Relaxed structures from a DFT study of Er on Al's site in AlSb (F-43m)

They can include metastable forms and reference structures, such as a clean host or a free molecule. Learned potentials proposed many of the starting structures, and made any amorphous part.

A periodic cell (Al26ErSb27), relaxed in r2SCAN+rVV10 with forces of up to 0.24 eV/Å left:
54
Lattice="9.2372 0 -9.2372 0 9.2372 -9.2372 9.2372 9.2372 0" pbc="T T T"
Al 15.342 15.342 -18.47
Sb 13.817 13.808 -16.952
Sb 10.801 10.812 -16.932
Sb 16.767 16.76 -16.756
Al 6.136 9.251 -15.357
Sb 10.785 7.697 -13.863
Sb 7.706 10.786 -13.853
Sb 13.826 10.767 -13.912
Sb 10.775 13.808 -13.913
Sb 16.939 13.829 -13.859
Sb 13.865 16.924 -13.874
Al 3.145 9.252 -12.363
Al 15.36 9.262 -12.372
Al 9.258 15.335 -12.39
Al 9.25 9.241 -12.325
Al 6.182 12.333 -12.307
Al 12.325 12.311 -12.342
Al 15.406 15.386 -12.325
Sb 10.979 16.753 -10.984
Sb 16.819 10.912 -10.91
Sb 10.783 4.627 -10.788
Sb 7.707 7.7 -10.793
Sb 13.871 7.712 -10.778
Sb 4.643 10.782 -10.782
Sb 10.799 10.778 -10.787
Sb 13.872 13.833 -10.792
Sb 7.726 13.87 -10.768
Er 9.162 18.291 -9.337
Al 6.152 3.103 -9.239
Al 3.136 6.115 -9.244
Al 9.244 6.165 -9.247
Al 6.173 9.235 -9.245
Al 12.334 9.249 -9.234
Al 9.264 12.316 -9.24
Sb 7.699 4.634 -7.706
Sb 4.632 7.695 -7.711
Sb 10.791 7.702 -7.71
Sb 7.719 10.778 -7.709
Sb 13.875 10.79 -7.693
Sb 10.795 13.863 -7.697
Al 3.097 3.09 -6.152
Al 9.226 3.065 -6.188
Al 12.315 6.146 -6.173
Al 6.173 6.172 -6.157
Al 3.066 9.233 -6.194
Al 9.258 9.243 -6.164
Al 6.16 12.306 -6.178
Al 0.013 6.113 -6.116
Sb 4.639 4.633 -4.612
Sb 7.718 7.709 -4.62
Sb 10.796 10.782 -4.62
Al 0.014 3.101 -3.105
Al 3.092 6.17 -3.077
Al 3.066 3.061 -0.021

A periodic cell (Al26ErSb27), relaxed in r2SCAN+rVV10 with forces of up to 0.24 eV/Å left:
54
Lattice="9.2372 0 -9.2372 0 9.2372 -9.2372 9.2372 9.2372 0" pbc="T T T"
Al 12.171 12.168 -18.439
Al 15.306 15.321 -18.264
Sb 10.471 10.509 -17.241
Sb 13.729 13.733 -16.919
Sb 16.91 16.912 -16.779
Al 12.156 9.308 -15.556
Al 9.273 12.17 -15.541
Al 15.395 12.326 -15.384
Al 12.322 15.393 -15.389
Al 9.26 6.143 -15.318
Al 6.149 9.266 -15.317
Sb 13.735 10.791 -13.976
Sb 10.792 13.735 -13.981
Sb 10.808 7.738 -13.835
Sb 7.724 10.821 -13.817
Sb 16.929 13.851 -13.834
Sb 13.866 16.921 -13.844
Al 15.336 9.478 -12.375
Al 9.451 15.325 -12.401
Al 9.274 3.145 -12.306
Al 6.181 6.171 -12.292
Al 12.369 6.218 -12.283
Al 3.157 9.266 -12.322
Al 9.25 9.252 -12.296
Al 12.327 12.326 -12.317
Al 6.197 12.387 -12.279
Sb 7.716 7.715 -10.757
Sb 10.797 10.797 -10.756
Sb 13.875 13.853 -10.78
Sb 10.931 16.917 -10.794
Sb 10.827 4.665 -10.748
Sb 13.946 7.757 -10.721
Sb 4.66 10.822 -10.75
Sb 16.959 10.912 -10.748
Sb 7.754 13.952 -10.72
Al 6.164 3.146 -9.197
Al 3.156 6.144 -9.21
Al 9.256 6.178 -9.219
Al 6.179 9.252 -9.222
Al 12.352 9.289 -9.186
Al 9.287 12.346 -9.188
Sb 4.641 7.739 -7.664
Sb 10.797 7.725 -7.678
Sb 7.72 10.798 -7.677
Sb 13.893 10.819 -7.65
Sb 10.815 13.895 -7.658
Sb 7.726 4.666 -7.648
Al 3.115 3.119 -6.12
Al 6.193 6.219 -6.104
Al 9.289 9.289 -6.122
Sb 4.654 4.672 -4.583
Sb 10.822 10.819 -4.578
Sb 7.754 7.758 -4.527
Er 8.072 8.03 -1.163

A periodic cell (Al63ErSb64, charge -1, atomic moments summing to 0.5 μB), relaxed in r2SCAN+rVV10:
128
Lattice="-12.3163 0 12.3163 0 12.3163 12.3163 -12.3163 12.3163 0" pbc="T T T"
Al -6.15 3.101 3.092
Al -9.234 6.185 3.083
Al -12.34 9.24 3.1
Sb -4.607 4.645 4.631
Sb -7.689 7.723 4.626
Sb -10.769 10.801 4.595
Sb -13.859 13.862 4.59
Al -0.016 6.077 6.082
Al -12.332 12.312 6.131
Al -6.198 12.296 6.116
Al -9.246 15.367 6.124
Al -9.224 3.1 6.168
Al -12.319 6.164 6.165
Al -6.147 6.185 6.168
Al -9.249 9.26 6.153
Al -15.387 15.393 6.151
Sb -7.683 4.645 7.708
Sb -10.775 7.708 7.699
Sb -4.603 7.731 7.712
Sb -13.864 10.779 7.69
Sb -7.696 10.777 7.714
Sb -10.785 13.845 7.69
Sb -16.939 13.861 7.691
Sb -13.859 16.943 7.711
Al -12.323 3.113 9.234
Al -15.396 6.161 9.235
Al -12.32 9.245 9.234
Al -15.398 12.319 9.23
Al -9.239 12.324 9.245
Al -18.479 15.393 9.244
Al -12.308 15.395 9.235
Al -6.161 15.393 9.241
Al -9.238 6.169 9.252
Al -3.062 6.203 9.253
Al -6.131 9.264 9.265
Sb -10.754 4.611 10.786
Sb -13.851 7.701 10.774
Sb -7.686 7.715 10.78
Sb -16.936 10.777 10.766
Sb -10.775 10.779 10.786
Sb -4.612 10.814 10.828
Sb -20.037 13.861 10.774
Sb -13.853 13.861 10.775
Sb -7.695 13.859 10.791
Sb -16.919 16.942 10.771
Sb -10.781 16.948 10.78
Sb -13.833 20.096 10.796
Er -1.327 11.011 10.992
Al -15.399 3.11 12.306
Al -12.322 6.135 12.307
Al -6.232 6.078 12.298
Al -18.466 6.164 12.313
Al -21.533 9.239 12.291
Al -15.393 9.241 12.308
Al -9.237 9.236 12.33
Al -18.495 12.31 12.299
Al -12.311 12.325 12.321
Al -15.394 15.395 12.322
Al -9.232 15.413 12.326
Al -12.298 18.509 12.332
Al -6.156 12.34 12.363
Al -21.683 15.259 12.382
Al -15.531 21.495 12.522
Sb -23.352 13.601 13.594
Sb -16.938 13.845 13.845
Sb -20.075 16.854 13.824
Sb -13.845 4.61 13.873
Sb -16.93 7.707 13.856
Sb -10.78 7.683 13.852
Sb -20.034 10.799 13.861
Sb -13.846 10.777 13.855
Sb -7.704 10.785 13.868
Sb -10.772 13.871 13.861
Sb -4.61 13.886 13.872
Sb -13.85 16.947 13.85
Sb -7.693 16.956 13.865
Sb -17.047 19.889 13.906
Sb -10.769 20.049 13.863
Sb -13.868 23.097 13.914
Al -21.678 12.409 15.266
Al -24.566 15.259 15.261
Al -15.378 6.168 15.393
Al -12.301 9.236 15.394
Al -6.189 9.226 15.412
Al -18.477 9.26 15.383
Al -15.384 12.323 15.393
Al -9.229 12.329 15.404
Al -18.504 15.367 15.384
Al -12.306 15.412 15.402
Al -21.571 18.419 15.375
Al -15.394 18.445 15.424
Al -15.429 24.61 15.41
Sb -13.851 7.715 16.945
Sb -16.914 10.776 16.937
Sb -10.763 10.783 16.93
Sb -20.058 13.813 16.887
Sb -13.839 13.857 16.939
Sb -7.691 13.876 16.942
Sb -23.124 16.853 16.87
Sb -16.951 16.9 16.928
Sb -10.766 16.955 16.941
Sb -20.032 19.972 16.914
Sb -13.863 20.004 16.949
Sb -16.961 23.082 16.944
Al -9.216 9.225 18.442
Al -15.364 9.265 18.505
Al -12.268 12.337 18.48
Al -6.162 12.314 18.472
Al -15.388 15.395 18.47
Al -18.48 18.453 18.466
Al -15.408 21.547 18.476
Sb -23.038 19.887 19.899
Sb -13.799 10.81 20.03
Sb -16.992 13.862 19.954
Sb -10.759 13.885 20.025
Sb -20.018 16.898 19.993
Sb -13.86 16.946 20.004
Sb -16.944 19.999 20.004
Sb -20.004 23.082 19.99
Al -24.419 21.487 21.422
Al -15.405 12.512 21.549
Al -18.471 21.547 21.542
Al -21.538 24.609 21.524
Al -21.52 18.443 21.552
Sb -16.945 16.946 23.087
Sb -19.999 20.003 23.085
Sb -23.039 23.097 23.083
Sb -13.771 13.958 23.174

A periodic cell (Al63ErSb64, charge +1, atomic moments summing to 0.5 μB), relaxed in r2SCAN+rVV10:
128
Lattice="-12.3163 0 12.3163 0 12.3163 12.3163 -12.3163 12.3163 0" pbc="T T T"
Al -6.154 6.146 0.009
Al -6.149 3.079 3.086
Al -9.235 6.158 3.08
Al -9.204 12.304 3.111
Al -12.318 15.411 3.115
Sb -4.612 4.623 4.621
Sb -7.695 7.699 4.619
Sb -10.783 10.764 4.619
Sb -13.863 13.839 4.623
Al -9.226 3.08 6.164
Al -3.081 3.076 6.156
Al -12.306 6.145 6.161
Al -0.006 6.146 6.151
Al -6.155 6.163 6.16
Al -9.242 9.232 6.161
Al -18.469 12.318 6.161
Al -12.322 12.306 6.163
Al -6.158 12.291 6.158
Al -9.238 15.372 6.159
Sb -7.693 4.622 7.702
Sb -10.777 7.688 7.702
Sb -4.617 7.702 7.698
Sb -13.859 10.762 7.704
Sb -7.702 10.762 7.701
Sb -10.782 13.838 7.703
Sb -16.926 13.851 7.704
Sb -13.863 16.933 7.696
Al -9.242 6.151 9.242
Al -3.079 6.161 9.236
Al -12.32 9.227 9.242
Al -6.165 9.231 9.242
Al -15.388 12.319 9.244
Al -9.243 12.303 9.242
Al -3.115 12.305 9.201
Al -18.474 15.39 9.235
Al -12.316 15.401 9.234
Al -6.162 15.374 9.237
Sb -10.777 4.595 10.773
Sb -13.855 7.674 10.777
Sb -7.702 7.686 10.778
Sb -16.928 10.763 10.773
Sb -10.781 10.76 10.782
Sb -4.622 10.762 10.779
Sb -20.009 13.839 10.77
Sb -7.706 13.838 10.78
Sb -13.848 13.858 10.782
Sb -16.931 16.93 10.767
Sb -10.774 16.936 10.774
Sb -13.854 20.011 10.775
Al -12.316 6.137 12.316
Al -6.163 6.143 12.307
Al -15.39 9.227 12.312
Al -9.241 9.227 12.321
Al -18.469 12.306 12.311
Al -12.311 12.318 12.319
Al -6.164 12.306 12.32
Al -21.517 15.412 12.313
Al -15.396 15.4 12.318
Al -9.234 15.401 12.315
Al -3.117 15.411 12.314
Al -12.315 18.476 12.316
Al -15.448 21.496 12.318
Er -12.311 24.586 12.322
Sb -13.858 4.594 13.856
Sb -16.93 7.688 13.855
Sb -10.779 7.675 13.854
Sb -20.012 10.763 13.85
Sb -13.85 10.762 13.85
Sb -7.705 10.764 13.86
Sb -16.93 13.838 13.85
Sb -4.625 13.842 13.86
Sb -10.774 13.859 13.857
Sb -19.993 16.932 13.858
Sb -13.855 16.937 13.857
Sb -7.695 16.925 13.866
Sb -16.967 19.972 13.861
Sb -10.774 20.011 13.855
Sb -22.966 13.97 13.981
Sb -14.007 22.938 14.003
Al -15.389 6.152 15.389
Al -18.469 9.232 15.39
Al -12.311 9.229 15.391
Al -15.391 12.304 15.389
Al -9.233 12.324 15.398
Al -18.474 15.373 15.394
Al -12.316 15.4 15.397
Al -21.556 18.456 15.393
Al -15.404 18.461 15.401
Al -18.487 21.537 15.396
Al -12.322 21.497 15.444
Al -15.446 24.62 15.442
Sb -13.853 7.687 16.928
Sb -16.931 10.763 16.93
Sb -10.77 10.764 16.927
Sb -13.852 13.839 16.927
Sb -7.689 13.856 16.938
Sb -16.938 16.909 16.934
Sb -10.766 16.924 16.935
Sb -20.014 19.985 16.933
Sb -19.994 13.831 16.955
Sb -23.09 16.932 16.955
Sb -13.863 19.971 16.964
Sb -16.962 23.062 16.961
Al -15.389 9.231 18.467
Al -12.311 12.307 18.468
Al -15.396 15.376 18.47
Al -18.476 18.452 18.473
Al -21.55 21.538 18.461
Al -15.397 21.538 18.485
Sb -13.852 10.764 20.009
Sb -16.957 13.836 19.991
Sb -10.77 13.844 20.004
Sb -20.014 16.908 20.012
Sb -13.861 16.935 19.989
Sb -23.085 19.972 19.982
Sb -16.938 19.989 20.01
Sb -19.986 23.065 19.986
Al -12.318 15.411 21.514
Al -21.545 18.461 21.545
Al -24.628 21.497 21.499
Al -21.507 24.621 21.502
Al -15.396 18.458 21.553
Al -18.462 21.539 21.55
Sb -22.945 22.939 22.942
Sb -13.98 13.964 22.968
Sb -16.96 16.935 23.088
Sb -19.982 19.972 23.084
Al -21.502 21.498 24.625

A periodic cell (Al63ErSb64), relaxed in r2SCAN+rVV10:
128
Lattice="-12.3163 0 12.3163 0 12.3163 12.3163 -12.3163 12.3163 0" pbc="T T T"
Al -6.156 6.143 0.011
Al -6.159 3.082 3.092
Al -0.008 3.104 3.11
Al -9.235 6.161 3.085
Al -3.079 6.158 3.085
Al -6.157 9.234 3.078
Al -9.21 12.307 3.106
Sb -4.616 4.622 4.63
Sb -7.697 7.703 4.625
Sb -10.785 10.769 4.617
Sb -13.864 13.85 4.623
Al -9.228 3.082 6.162
Al -6.153 6.167 6.165
Al -9.242 9.238 6.162
Al -18.472 12.316 6.16
Al -12.325 12.306 6.16
Al -6.16 12.296 6.156
Al -15.395 15.395 6.167
Al -9.243 15.378 6.155
Al -12.325 18.457 6.154
Sb -7.687 4.62 7.702
Sb -10.774 7.688 7.697
Sb -4.611 7.705 7.705
Sb -13.86 10.758 7.696
Sb -7.7 10.769 7.706
Sb -16.929 13.847 7.7
Sb -10.78 13.84 7.698
Sb -13.856 16.929 7.708
Al -9.23 6.159 9.238
Al -12.319 9.222 9.237
Al -6.154 9.24 9.245
Al -15.395 12.301 9.237
Al -9.241 12.307 9.244
Al -3.114 12.319 9.203
Al -18.464 15.392 9.236
Al -12.318 15.381 9.239
Al -6.167 15.384 9.236
Al -15.39 18.477 9.241
Al -9.239 18.457 9.233
Sb -10.775 4.614 10.768
Sb -13.86 7.682 10.773
Sb -7.691 7.696 10.778
Sb -16.936 10.759 10.772
Sb -10.778 10.759 10.777
Sb -4.615 10.78 10.786
Sb -20.007 13.848 10.769
Sb -13.854 13.838 10.778
Sb -7.701 13.847 10.783
Sb -16.924 16.928 10.774
Sb -10.776 16.92 10.778
Sb -13.85 20.013 10.783
Al -9.204 3.104 12.305
Al -12.319 6.146 12.313
Al -15.397 9.223 12.314
Al -9.238 9.225 12.319
Al -18.474 12.303 12.31
Al -12.314 12.3 12.318
Al -6.164 12.309 12.326
Al -15.394 15.381 12.314
Al -9.237 15.387 12.325
Al -3.124 15.426 12.319
Al -18.478 18.457 12.305
Al -12.316 18.46 12.316
Al -15.441 21.504 12.323
Al -9.196 21.497 12.31
Er -12.328 24.591 12.304
Sb -20.017 10.766 13.85
Sb -13.864 4.614 13.857
Sb -16.936 7.69 13.86
Sb -10.78 7.682 13.853
Sb -13.856 10.76 13.854
Sb -7.702 10.764 13.861
Sb -16.934 13.839 13.852
Sb -10.775 13.839 13.858
Sb -4.628 13.854 13.865
Sb -19.997 16.939 13.852
Sb -13.855 16.92 13.856
Sb -7.701 16.93 13.867
Sb -16.966 19.974 13.857
Sb -10.782 20.005 13.856
Sb -22.977 13.972 13.968
Sb -14.003 22.948 14.003
Al -12.315 9.224 15.394
Al -15.391 12.305 15.392
Al -9.233 12.309 15.404
Al -3.13 12.311 15.443
Al -18.477 15.378 15.388
Al -12.31 15.385 15.396
Al -21.557 18.459 15.391
Al -15.399 18.458 15.392
Al -18.481 21.539 15.396
Al -12.327 21.499 15.44
Sb -13.855 7.694 16.941
Sb -16.928 10.766 16.934
Sb -10.774 10.762 16.933
Sb -13.852 13.844 16.933
Sb -7.695 13.854 16.942
Sb -16.94 16.918 16.927
Sb -10.768 16.926 16.933
Sb -20.017 19.996 16.93
Sb -19.998 13.842 16.95
Sb -23.095 16.939 16.951
Sb -13.864 19.971 16.962
Sb -16.966 23.078 16.959
Al -15.386 9.239 18.479
Al -12.306 12.31 18.471
Al -15.398 15.384 18.465
Al -18.478 18.457 18.47
Al -12.307 18.459 18.476
Al -21.551 21.539 18.468
Al -15.402 21.54 18.475
Sb -13.847 10.779 20.019
Sb -16.959 13.851 19.99
Sb -10.767 13.852 20.011
Sb -20.02 16.918 20.008
Sb -13.862 16.943 19.988
Sb -23.089 19.975 19.982
Sb -16.94 19.997 20.01
Sb -19.987 23.076 19.984
Al -12.316 15.426 21.511
Al -15.4 18.462 21.55
Al -24.625 21.503 21.508
Al -21.503 24.624 21.505
Al -18.475 21.537 21.55
Sb -22.946 22.946 22.947
Sb -13.98 13.984 22.97
Sb -16.961 16.943 23.088
Sb -19.989 19.97 23.089

A periodic cell (Al63ErSb64, charge -1, atomic moments summing to 0.4 μB), relaxed in r2SCAN+rVV10:
128
Lattice="-12.3163 0 12.3163 0 12.3163 12.3163 -12.3163 12.3163 0" pbc="T T T"
Al -6.15 3.098 3.086
Al -9.237 6.186 3.08
Al -12.338 9.244 3.095
Sb -4.609 4.64 4.627
Sb -7.69 7.718 4.623
Sb -10.768 10.794 4.597
Sb -13.853 13.865 4.59
Al -0.017 6.083 6.088
Al -12.331 12.311 6.13
Al -6.203 12.293 6.113
Al -9.246 15.371 6.13
Al -9.23 3.099 6.168
Al -12.318 6.167 6.165
Al -6.152 6.179 6.164
Al -9.245 9.26 6.151
Al -15.387 15.392 6.15
Sb -7.687 4.639 7.707
Sb -10.773 7.712 7.695
Sb -4.608 7.722 7.707
Sb -13.863 10.78 7.689
Sb -7.695 10.774 7.715
Sb -10.788 13.845 7.688
Sb -16.941 13.862 7.688
Sb -13.865 16.943 7.713
Al -12.324 3.107 9.237
Al -15.396 6.16 9.234
Al -9.24 6.172 9.247
Al -12.32 9.246 9.232
Al -15.399 12.322 9.229
Al -9.241 12.323 9.241
Al -18.481 15.391 9.245
Al -12.307 15.399 9.234
Al -6.165 15.397 9.247
Al -9.206 18.445 9.24
Al -3.061 6.207 9.255
Al -6.127 9.262 9.258
Sb -10.75 4.609 10.786
Sb -13.85 7.699 10.772
Sb -7.686 7.716 10.776
Sb -16.937 10.779 10.766
Sb -10.776 10.779 10.784
Sb -4.599 10.798 10.825
Sb -20.04 13.863 10.779
Sb -13.854 13.864 10.772
Sb -7.7 13.856 10.792
Sb -16.917 16.942 10.767
Sb -10.783 16.95 10.783
Sb -13.832 20.095 10.8
Er -1.329 11.015 10.986
Al -15.394 3.108 12.307
Al -12.323 6.133 12.307
Al -6.227 6.083 12.297
Al -18.468 6.166 12.314
Al -21.535 9.244 12.296
Al -15.393 9.242 12.306
Al -9.24 9.235 12.327
Al -18.496 12.31 12.3
Al -12.314 12.327 12.318
Al -15.394 15.397 12.321
Al -9.233 15.415 12.325
Al -12.303 18.511 12.331
Al -6.151 12.338 12.354
Al -21.683 15.262 12.393
Al -15.516 21.491 12.528
Sb -23.334 13.592 13.612
Sb -16.939 13.845 13.842
Sb -20.073 16.857 13.827
Sb -13.847 16.946 13.848
Sb -13.844 4.609 13.881
Sb -16.933 7.711 13.854
Sb -10.78 7.679 13.851
Sb -20.031 10.794 13.863
Sb -13.847 10.777 13.854
Sb -7.701 10.782 13.865
Sb -10.773 13.869 13.859
Sb -4.605 13.879 13.868
Sb -7.694 16.955 13.865
Sb -17.045 19.89 13.911
Sb -10.771 20.048 13.861
Sb -13.848 23.105 13.899
Al -21.667 12.399 15.279
Al -24.554 15.261 15.264
Al -15.383 6.172 15.391
Al -12.304 9.235 15.393
Al -6.184 9.229 15.415
Al -18.478 9.259 15.385
Al -15.389 12.322 15.391
Al -9.231 12.332 15.404
Al -18.498 15.37 15.383
Al -12.307 15.413 15.4
Al -21.568 18.425 15.379
Al -15.39 18.444 15.423
Al -15.412 24.609 15.403
Sb -13.854 7.716 16.945
Sb -16.918 10.774 16.936
Sb -10.768 10.782 16.934
Sb -20.057 13.82 16.888
Sb -13.84 13.855 16.933
Sb -7.692 13.875 16.942
Sb -23.12 16.857 16.874
Sb -16.947 16.901 16.929
Sb -10.767 16.955 16.939
Sb -20.027 19.973 16.92
Sb -13.859 20.004 16.945
Sb -16.952 23.086 16.942
Al -21.533 21.544 18.449
Al -15.374 9.262 18.503
Al -12.278 12.34 18.484
Al -6.163 12.311 18.471
Al -15.384 15.396 18.468
Al -18.475 18.453 18.471
Al -15.403 21.548 18.473
Sb -17.005 13.875 19.944
Sb -23.039 19.892 19.906
Sb -13.802 10.794 20.03
Sb -10.76 13.879 20.029
Sb -20.018 16.902 19.998
Sb -13.856 16.945 20.004
Sb -16.942 20.004 20.006
Sb -20.007 23.085 19.996
Al -24.419 21.492 21.437
Al -15.42 12.507 21.523
Al -18.474 21.548 21.545
Al -21.544 24.609 21.537
Sb -16.943 16.946 23.091
Sb -20.004 20.005 23.09
Sb -23.046 23.106 23.104
Sb -13.795 13.946 23.152

A periodic cell (Al26ErSb27), relaxed in r2SCAN+rVV10 with forces of up to 0.31 eV/Å left:
54
Lattice="9.2372 0 -9.2372 0 9.2372 -9.2372 9.2372 9.2372 0" pbc="T T T"
Sb 13.826 13.835 -16.95
Sb 10.861 10.877 -16.849
Sb 16.767 16.784 -16.807
Al 18.459 15.354 -15.367
Sb 10.752 7.699 -13.867
Sb 7.697 10.771 -13.858
Sb 13.832 10.773 -13.878
Sb 10.763 13.834 -13.884
Sb 16.923 13.834 -13.85
Sb 13.848 16.927 -13.861
Al 12.296 6.158 -12.329
Al 9.238 9.243 -12.309
Al 6.158 12.303 -12.315
Al 12.303 12.308 -12.327
Al 15.395 15.39 -12.318
Sb 16.814 10.85 -10.892
Sb 10.907 16.781 -10.943
Sb 10.756 4.622 -10.792
Sb 7.692 7.704 -10.784
Sb 13.832 7.695 -10.787
Sb 4.614 10.773 -10.775
Sb 10.777 10.781 -10.771
Sb 7.694 13.846 -10.78
Sb 13.86 13.838 -10.79
Al 15.375 12.321 -9.251
Al 9.23 6.167 -9.243
Al 6.166 9.243 -9.237
Al 12.317 9.242 -9.232
Al 9.243 12.322 -9.23
Al 12.346 15.355 -9.248
Er 9.242 18.395 -9.234
Sb 7.683 4.621 -7.716
Sb 4.61 7.7 -7.719
Sb 10.77 7.704 -7.702
Sb 7.701 10.782 -7.696
Sb 13.855 10.784 -7.695
Sb 10.779 13.863 -7.694
Al 9.218 3.093 -6.157
Al 6.149 6.159 -6.176
Al 12.301 6.153 -6.172
Al 3.083 9.231 -6.154
Al 9.242 9.244 -6.156
Al 6.145 12.309 -6.17
Al 3.088 3.089 -6.15
Al 15.359 9.241 -6.128
Sb 4.627 4.626 -4.61
Sb 7.689 7.697 -4.637
Sb 10.779 10.785 -4.618
Al 3.107 0.005 -3.113
Al 9.211 6.109 -3.134
Al 6.109 9.22 -3.126
Al 9.221 12.317 -3.095
Al 3.076 3.095 -0.019
Al 6.102 6.111 -0.028

A periodic cell (Al26ErSb27, charge +1, atomic moments summing to 0.6 μB), relaxed in r2SCAN+rVV10 with forces of up to 0.23 eV/Å left:
54
Lattice="9.2372 0 -9.2372 0 9.2372 -9.2372 9.2372 9.2372 0" pbc="T T T"
Sb 10.855 10.842 -16.888
Sb 13.833 13.818 -16.923
Sb 16.582 16.753 -16.641
Al 12.38 9.302 -15.365
Al 15.408 12.319 -15.38
Al 9.195 6.136 -15.292
Sb 10.766 7.759 -13.879
Sb 10.814 13.822 -13.91
Sb 13.876 16.927 -13.86
Sb 13.929 10.769 -13.803
Sb 7.697 10.858 -13.843
Sb 16.951 13.776 -13.768
Al 6.2 6.168 -12.298
Al 12.289 6.197 -12.342
Al 9.234 9.293 -12.328
Al 12.355 12.33 -12.327
Sb 11.11 16.748 -11.161
Sb 10.781 4.632 -10.791
Sb 7.726 7.732 -10.787
Sb 13.824 7.734 -10.8
Sb 10.771 10.835 -10.792
Sb 4.663 10.856 -10.798
Sb 13.973 13.775 -10.779
Sb 7.705 13.959 -10.792
Sb 17.085 10.604 -10.65
Al 3.214 6.141 -9.298
Al 15.284 6.146 -9.263
Al 9.251 6.17 -9.252
Al 6.188 9.289 -9.274
Al 12.303 9.28 -9.259
Al 9.225 12.381 -9.273
Al 6.271 2.996 -9.24
Er 9.475 17.897 -9.049
Sb 10.735 13.987 -7.764
Sb 7.714 4.633 -7.716
Sb 10.786 7.723 -7.726
Sb 4.639 7.764 -7.736
Sb 7.711 10.831 -7.727
Sb 13.808 10.851 -7.72
Al 9.25 3.095 -6.187
Al 3.054 3.208 -6.207
Al 6.168 6.199 -6.209
Al 12.314 6.184 -6.191
Al 9.256 9.277 -6.206
Al 6.069 0.163 -6.093
Sb 4.611 4.703 -4.657
Sb 7.716 7.735 -4.68
Sb 10.777 10.85 -4.689
Al 3.175 0.164 -3.193
Al 9.242 6.144 -3.211
Al 6.16 3.188 -3.103
Al 0.014 2.996 -2.992
Al 6.235 9.239 -3.036
Al 3.078 3.098 -0.019

A periodic cell (Al26ErSb27, charge +2), relaxed in HSE06:
54
Lattice="9.2372 0 -9.2372 0 9.2372 -9.2372 9.2372 9.2372 0" pbc="T T T"
Sb 10.618 10.473 -17.096
Sb 13.755 13.728 -16.946
Sb 16.375 16.83 -16.394
Al 9.245 12.159 -15.515
Al 12.288 9.245 -15.424
Al 15.365 12.298 -15.38
Al 9.143 6.205 -15.215
Sb 10.764 13.728 -13.958
Sb 13.847 10.728 -13.865
Sb 13.846 16.788 -13.866
Sb 10.766 7.748 -13.803
Sb 16.928 13.73 -13.77
Sb 7.709 10.9 -13.729
Al 12.257 6.152 -12.277
Al 15.402 9.242 -12.306
Al 9.227 9.267 -12.262
Al 12.329 12.297 -12.347
Al 6.223 6.106 -12.249
Sb 11.316 16.83 -11.335
Sb 10.751 4.543 -10.769
Sb 7.721 7.693 -10.752
Sb 13.785 7.742 -10.783
Sb 4.75 10.903 -10.759
Sb 10.748 10.86 -10.763
Sb 13.937 13.731 -10.783
Sb 7.778 14.136 -10.696
Sb 17.067 10.482 -10.641
Al 3.258 6.207 -9.325
Al 15.494 12.169 -9.259
Er 9.22 17.349 -9.254
Al 9.228 6.091 -9.245
Al 15.201 6.198 -9.165
Al 6.215 9.267 -9.243
Al 12.247 9.264 -9.244
Al 2.959 12.162 -9.231
Al 9.23 12.426 -9.242
Sb 10.677 14.146 -7.796
Sb 7.707 4.543 -7.719
Sb 4.675 7.748 -7.703
Sb 10.736 7.691 -7.738
Sb 7.714 10.86 -7.721
Sb 13.705 10.908 -7.729
Al 3.01 3.331 -6.224
Al 12.233 6.1 -6.242
Al 6.201 6.153 -6.212
Al 9.234 9.264 -6.223
Al 5.933 0.382 -5.957
Sb 10.75 10.904 -4.762
Sb 7.693 7.743 -4.683
Sb 4.61 4.733 -4.627
Al 3.286 0.381 -3.296
Al 9.312 6.197 -3.273
Al 6.207 3.324 -3.031
Al 9.212 12.166 -2.978

A periodic cell (Al26ErSb27, charge +1, net moment 1 μB), relaxed in HSE06:
54
Lattice="9.2372 0 -9.2372 0 9.2372 -9.2372 9.2372 9.2372 0" pbc="T T T"
Sb 10.698 10.663 -17.017
Sb 13.776 13.787 -16.935
Sb 16.559 16.72 -16.558
Al 12.291 9.252 -15.42
Al 15.373 12.315 -15.391
Al 9.226 6.129 -15.283
Sb 13.836 10.758 -13.875
Sb 10.777 13.787 -13.936
Sb 13.846 16.915 -13.865
Sb 10.769 7.728 -13.833
Sb 7.707 10.842 -13.813
Sb 16.914 13.797 -13.803
Al 6.173 6.167 -12.299
Al 12.296 6.166 -12.305
Al 9.227 9.259 -12.3
Al 15.382 9.259 -12.327
Al 12.319 12.314 -12.339
Al 18.462 12.282 -12.277
Sb 11.154 16.719 -11.151
Sb 10.763 4.612 -10.776
Sb 7.701 7.711 -10.772
Sb 13.827 7.727 -10.779
Sb 16.95 10.724 -10.756
Sb 4.665 10.844 -10.765
Sb 10.767 10.815 -10.78
Sb 13.906 13.796 -10.795
Sb 7.727 13.955 -10.746
Er 9.174 17.83 -9.301
Al 12.243 3.022 -9.239
Al 3.191 6.13 -9.243
Al 15.272 6.128 -9.226
Al 9.228 6.151 -9.245
Al 6.175 9.259 -9.246
Al 12.288 9.259 -9.24
Al 9.233 12.349 -9.24
Al 15.432 12.284 -9.244
Sb 7.699 4.611 -7.708
Sb 4.644 7.727 -7.701
Sb 10.755 7.712 -7.718
Sb 7.694 10.815 -7.705
Sb 13.799 10.842 -7.719
Sb 10.741 13.947 -7.731
Al 9.239 3.019 -6.232
Al 3.054 3.172 -6.179
Al 6.172 6.165 -6.175
Al 12.283 6.163 -6.192
Al 9.234 9.259 -6.184
Al 6.05 0.176 -6.062
Sb 10.756 10.839 -4.67
Sb 4.614 4.667 -4.622
Sb 7.697 7.728 -4.643
Al 3.177 0.176 -3.183
Al 9.251 6.127 -3.202
Al 6.174 3.178 -3.064
